DFT results

Crystal  Space group  Case  Functional  Remark  Result  lab value
W2SSe3  P3m1  Te substituting for S, 1 in 4  GFN1-xTB (tight binding)  -  calculated widest band gap in the vicinity of the Fermi level 1.084 eV; calculated energy gap between occupied and unoccupied states 1.084 eV  -
GeSi2  C2/m  Sn substituting for Si (site 3 of 4), 1 in 16  HSE06@PBE  -  calculated widest band gap in the vicinity of the Fermi level 1.071 eV; calculated energy gap between occupied and unoccupied states 1.071 eV  -
ZnIn2S4  I41/amd  Cu substituting for Zn, 1 in 4  DFT-PBEsol  -  calculated widest band gap in the vicinity of the Fermi level 1.102 eV; calculated energy gap between occupied and unoccupied states 0.000 eV  undoped ZnIn2S4 (phase not stated): band gap 2.59 eV
Al2SeS  Pmn2_1, No. 31  neutral Se_S center, 32-atom host supercell  DFT-HSE06  -  calculated widest band gap in the vicinity of the Fermi level 2.510 eV; calculated energy gap between occupied and unoccupied states 2.510 eV  -
Ge3Si3N8  Pm, No. 6  Sb_Si center (site 2 of 3), 1 of 6 replaced  PBE+D3(BJ)  -  calculated widest band gap in the vicinity of the Fermi level 1.486 eV; calculated energy gap between occupied and unoccupied states 0.000 eV  -
Mo3SSe4Te  Cm, No. 8  P_Se center (site 1 of 4), 1 of 12 replaced  DFT-HSE06  -  calculated widest band gap in the vicinity of the Fermi level 0.698 eV; calculated energy gap between occupied and unoccupied states 0.000 eV  -
W2Se3Te  P3m1, No. 156  neutral Se_Te center, 24-atom host supercell  HSE06@PBE  -  calculated widest band gap in the vicinity of the Fermi level 1.321 eV; calculated energy gap between occupied and unoccupied states 1.321 eV  -
Ba2AlTaO6  Fm-3m  neutral Ta vacancy, 40-atom cell  DFT-PBE  -  calculated widest band gap in the vicinity of the Fermi level 3.559 eV; calculated energy gap between occupied and unoccupied states 0.000 eV  -
ZnSiO3  Imm2, No. 44  neutral Zn_Si center (site 2 of 2), 30-atom host supercell  DFT-PBEsol  doubtful: the moment doesn't fit the electron count, so bands are partly filled on this k-mesh  calculated widest band gap in the vicinity of the Fermi level 2.665 eV; calculated energy gap between occupied and unoccupied states 0.000 eV  -
PbSi4C5  R3m, No. 160  -  GFN1-xTB (tight binding)  -  calculated widest band gap in the vicinity of the Fermi level 1.382 eV; calculated energy gap between occupied and unoccupied states 1.382 eV  -
YCdInO4  R3m, No. 160  -  DFT-PBE  -  calculated widest band gap in the vicinity of the Fermi level 1.169 eV; calculated energy gap between occupied and unoccupied states 1.169 eV  -
BaPbZr2O6  Pmm2, No. 25  -  DFT-PBE  -  calculated widest band gap in the vicinity of the Fermi level 3.321 eV; calculated energy gap between occupied and unoccupied states 3.321 eV  -
herzenbergite (SnS)  -  -  rVV10  -  calculated widest band gap in the vicinity of the Fermi level 0.974 eV; calculated energy gap between occupied and unoccupied states 0.974 eV  band gap 1.09 eV (orthorhombic, 300 K)
HfZrSe4  P-3m1  -  PBE0  -  calculated widest band gap in the vicinity of the Fermi level 1.453 eV; calculated energy gap between occupied and unoccupied states 1.453 eV  -
RbCl  R-3m, No. 166  Ba_Rb center, 12.5% Ba-doped, under +1% (111) epitaxial strain  DFT-PBE  doubtful: the moment doesn't fit the electron count, so bands are partly filled on this k-mesh  calculated widest band gap in the vicinity of the Fermi level 4.558 eV; calculated energy gap between occupied and unoccupied states 0.000 eV  undoped RbCl (rocksalt, Fm-3m): band gap 8.2 eV (80 K, direct, Γ15(3/2)-Γ1 interband threshold, optical absorption)
InAlO3  R32, No. 155  Cl_O center (next to 2 Al and 2 In), 1 of 24 replaced  DFT-r2SCAN  -  calculated widest band gap in the vicinity of the Fermi level 2.839 eV; calculated energy gap between occupied and unoccupied states 0.000 eV  -
Ge3N4  P31c, No. 159  -  DFT-HSE06  -  calculated widest band gap in the vicinity of the Fermi level 3.737 eV; calculated energy gap between occupied and unoccupied states 3.737 eV  -
W2MoS6  Cm  neutral W-on-S antisite (site 2 of 6), 36-atom cell  DFT (LDA)  doubtful  calculated widest band gap in the vicinity of the Fermi level 0.333 eV  -
Ba2SrO3  P-3m1  neutral Cu interstitial, 24-atom cell  DFT-HSE06  -  calculated widest band gap in the vicinity of the Fermi level 3.132 eV; calculated energy gap between occupied and unoccupied states 0.000 eV  -
chalcopyrite CuInSe2  I-42d  Zn substituting for In, 1 in 8  DFT-r2SCAN  -  calculated widest band gap in the vicinity of the Fermi level 0.211 eV; calculated energy gap between occupied and unoccupied states 0.000 eV  undoped CuInSe2 (chalcopyrite, I-42d): band gap 1.04 eV (single crystal, 300 K, spectroscopic ellipsometry)
GaAlS3  P-1, No. 2  -  HSE06+D3(BJ)  -  calculated widest band gap in the vicinity of the Fermi level 2.517 eV; calculated energy gap between occupied and unoccupied states 2.517 eV  -
hexagonal LaCl3  P63/m  -  DFT-HSE06  -  calculated widest band gap in the vicinity of the Fermi level 5.697 eV; calculated energy gap between occupied and unoccupied states 5.697 eV  optical gap 6.53 eV (10 K, luminescence excitation spectrum)
BiSb3Te6  Cm, No. 8  -  PBE0  -  calculated widest band gap in the vicinity of the Fermi level 0.841 eV; calculated energy gap between occupied and unoccupied states 0.841 eV  BiSb3Te6 (alloy, R-3m): band gap 0.17 eV (FTIR absorption edge)
HgZnS2  R3m, No. 160  Sb_Zn center, 1 of 7 replaced  PBEsol+D3(BJ)  -  calculated widest band gap in the vicinity of the Fermi level 0.677 eV; calculated energy gap between occupied and unoccupied states 0.000 eV  -
ScInN2  Pmm2  -  PBE0  -  calculated widest band gap in the vicinity of the Fermi level 3.182 eV; calculated energy gap between occupied and unoccupied states 3.182 eV  -
Cd2SeTe  R3m, No. 160  neutral Te_Se center, 28-atom host supercell  PBE0@PBE  -  calculated widest band gap in the vicinity of the Fermi level 1.842 eV; calculated energy gap between occupied and unoccupied states 1.842 eV  -
Mg2Zn3S4Se  R3m, No. 160  neutral S_Se center, 40-atom host supercell  HSEsol  -  calculated widest band gap in the vicinity of the Fermi level 3.019 eV; calculated energy gap between occupied and unoccupied states 3.019 eV  -
GeSe2  I-42d  neutral Ge vacancy, 24-atom cell  HSE06@PBE  -  calculated widest band gap in the vicinity of the Fermi level 2.079 eV; calculated energy gap between occupied and unoccupied states 2.079 eV  undoped GeSe2 (amorphous): optical gap 2.25 eV
Pb5S4Se  C2/m, No. 12  neutral S_i center, 30-atom host supercell  DFT-r2SCAN  -  calculated widest band gap in the vicinity of the Fermi level 0.680 eV; calculated energy gap between occupied and unoccupied states 0.680 eV  -
NaH  I4/mmm, No. 139  biaxially strained by +1% in the (001) plane  DFT (LDA)  -  calculated widest band gap in the vicinity of the Fermi level 3.046 eV; calculated energy gap between occupied and unoccupied states 3.046 eV  -
HfZrO4  P-42_1m, No. 113  -  DFT-HSE06  -  calculated widest band gap in the vicinity of the Fermi level 5.476 eV; calculated energy gap between occupied and unoccupied states 5.476 eV  -
InGaAl2O6  R3, No. 146  neutral Ga_In center, 40-atom host supercell  DFT-PBE  -  calculated widest band gap in the vicinity of the Fermi level 2.907 eV; calculated energy gap between occupied and unoccupied states 2.907 eV  -